ScGaO3 in C2/m by PBE0 -> ΔE$_f$ -2.87 eV/atom
ZnNaAs in #129 by HSE -> calculated minimum vertical gap between the valence and conduction bands 1.15 eV, ρ 4.41 g cm⁻³, energy above the lowest-energy combination of other phases -93 meV per atom
InCa$_3$N$_3$ in #176 by HSE -> calculated bandgap energy 1.45 eV
TcMnDy$_2$O$_6$ in #14 by r2SCAN+U -> ρ 8.02 g cm⁻³, energy above the lowest-energy combination of other phases -8 meV per atom
TaNi4P2 in P42/mnm by r²SCAN -> magnetic moment per atom 0.00 μB/atom
molybdenum boron carbide in #63 by r²SCAN -> ρ 8.63 g cm⁻³, energy above the lowest-energy combination of other phases 63 meV per atom, cohesive energy of the solid 6.55 eV/atom, total density of states (TDOS) at E$_F$ 0.36 per eV per atom; vs measured: density = 8.74 g/cm³ (from unit cell)
pyrochlore Mn$_2$Tm$_2$O$_7$ by HSE (remark: 4f levels left out) -> calculated bandgap energy 2.81 eV
SnAgCa in #187 by r²SCAN -> root-mean-square band velocity at E$_F$ 6.12 10⁵ m/s
AlGd$_3$O$_6$ in #2 by r²SCAN -> calculated bandgap energy 3.72 eV
Ga2TeSe2 in I41md by rev-vdW-DF2 -> volume per atom 28.8 Å^3/atom; vs measured: volume = 28.26 Å³/atom (diffraction)
ordered Ga$_{0.2}$Al$_{0.8}$Sb in #44 by HSE -> calculated minimum vertical gap between the valence and conduction bands 1.81 eV, calculated E$_g$^SOC 1.35 eV, ρ 4.46 g cm⁻³, energy above the lowest-energy combination of other phases 2 meV per atom; vs measured: Ga0.2Al0.8Sb (alloy, F-43m): band gap = 1.49 eV (300 K, cast ingot, p-type 8.6e17 to 2.8e18 cm-3, optical)
Sc$_2$BiO$_2$ in #139 by r2SCAN+rVV10 -> ρ 6.50 g cm⁻³, energy above the lowest-energy combination of other phases 14 meV per atom, cohesive energy of the solid 6.16 eV/atom, total density of states (TDOS) at E$_F$ 0.11 per eV per atom
Ba8In8O19 in Cm by r²SCAN -> ρ 6.34 g cm⁻³, energy above the lowest-energy combination of other phases 15 meV per atom, cohesive energy of the solid 4.84 eV/atom
chalcopyrite copper aluminum telluride by at 0 K, r2SCAN+rVV10 -> largest linear electro-optic coefficient at constant strain 2.50 pm/V, largest n³r at constant strain 62.8 pm/V, best-direction ratio of clamped n³r to the dielectric constant along the field 6.25 pm/V
WNa$_5$O$_4$N in #36, (110) surface plane by r2SCAN+rVV10 -> VBM depth below vacuum 3.86 eV
L21 InPd$_2$Sc by isotropic Eliashberg theory in r2SCAN -> isotropic Migdal–Eliashberg critical temperature 0.4 K
KVO2(SO4) in P21/c by r2SCAN+U -> volume per atom 16.0 Å^3/atom
discandium carbide in #164, (01$\bar{1}$3) surface plane by r²SCAN -> surface formation energy 1.20 J/m^2
Dy$_2$BC in #63, spin-orbit: if heavy by r²SCAN -> logarithmically averaged phonon energy ħω_log 19.1 meV, r2SCAN London penetration depth λ$_L$ in the clean limit, including any SOC correction 86 nm, coherence length ξ of the defect-free superconductor from r2SCAN, with any correction for spin-orbit interaction 14 nm, relative spread of the superconducting gap over the Fermi surface (r2SCAN, with any SOC correction) 61 %, r2SCAN λ⟨ω²⟩ with spin-orbit correction where applied 1165 meV²
AlHg$_2$CuS$_4$ in #82, temperature: 300 by GGA-PBEsol -> PBEsol phonon thermal conductivity in the c direction at 300 K from the Boltzmann transport equation 1.16 W/m·K
Ca$_2$SBr$_2$ in #164 by r2SCAN+rVV10 -> lattice thermal conductivity along the most conductive direction at 300 K (BTE, r2SCAN) 6.04 W/m·K
V$_2$O$_5$H$_2$ in #12 by r2SCAN+rVV10 -> ρ 3.62 g cm⁻³, energy above the lowest-energy combination of other phases 50 meV per atom, cohesive energy of the solid 5.29 eV/atom
HgAg$_2$GeS$_4$ in #7 by AMSET without the carriers' screening of phonons (r2SCAN's bands fitted to HSE06's, with spin-orbit coupling) -> AMSET-calculated electron mobility μ$_e$ at 600 K 70 cm²/(V s), AMSET power factor at 600 K and optimal electron doping 3.2 μW/(cm K²), Seebeck coefficient calculated with AMSET at 600 K and an electron concentration of 10¹⁹ cm⁻³ -179 μV K⁻¹, zT_max (n-type, 600 K, assumed κ$_{lat}$) 0.17, electron drift mobility along the second-best axis at T = 600 K from AMSET 67 cm²/(V s), 1/τ$_{POP}$ (electrons, pure crystal, 600 K) 125.9 per ps
CoCuS$_4$ in #14, (001) surface plane by r²SCAN -> workfunction 5.11 eV
Pd$_8$Ca$_3$K in #160 by GGA-PBEsol -> room-temperature resistivity 19.7 μΩ-cm
Os2TaAl in Fm-3m by r²SCAN -> volume per atom 14.8 Å^3/atom
GdFeO3-type lanthanum titanium trioxide, (010) surface plane by r2SCAN+rVV10 -> surface formation energy 1.60 J/m^2
Hf2NbIn in Cmcm by r2SCAN+rVV10 -> redness minus yellowness (a* − b*) 2.6
Fe2HoGe2 in I4/mmm by r²SCAN -> volume per atom 16.5 Å^3/atom
Zn$_4$Pt$_4$La$_3$ in #71 by Meep, on r2SCAN -> 365 nm extinction ratio as a wire-grid polarizer 30.5 dB, pass-axis transmittance of the wire grid at 365 nm 66 %
cadmium(II) telluride in #186 by HSE -> calculated minimum vertical gap between the valence and conduction bands 1.51 eV, ρ 5.64 g cm⁻³, energy above the lowest-energy combination of other phases -355 meV per atom; vs measured: CdTe (F-43m): band gap = 1.44 eV; CdTe (cubic, F-43m): density = 5.86 g/cm³
wolframite-type indium orthotantalate, gap: G0W0, wavelength: 532, pitch: 239, height: 266 by r2SCAN with the gap of G₀W₀@r2SCAN, with independent particles -> 532 nm refractive index (RI) of the film 2.07, k$_{film}$(532 nm) 0.00